DFT results

According to r²SCAN+rVV10, Cs2Li2NbTe4 (space group C222, No. 21) has a volume of 36.3 Å³/atom.
When PdSe (P42/mbc) is measured, the volume is 19.50 Å³/atom (153 K, diffraction). According to r2SCAN meta-GGA, palladium(II) selenide (space group P4_2/mmc, No. 131) has a volume of 21.9 Å³/atom.
At the r²SCAN+U level, La4Mn6O19 (space group I23, No. 197) shows a volume of 11.7 Å³/atom.
At the r²SCAN+rVV10 level, Mg2RhBi5 (space group Cmcm, No. 63) shows a volume of 27.4 Å³/atom.
According to r2SCAN meta-GGA, ordered TiGa0.25Al0.75 (space group Pmmm, No. 47) has a volume of 15.9 Å³/atom.
At the r2SCAN meta-GGA level, ordered Ba0.2Sr0.8In (space group P4/mmm, No. 123) shows a volume of 34.8 Å³/atom.
According to r2SCAN meta-GGA, Nb7Ir6 (space group R-3m) has a volume of 16.5 Å³/atom.
According to r2SCAN meta-GGA, V3Al (space group P2_1/m, No. 11) has a volume of 13.9 Å³/atom.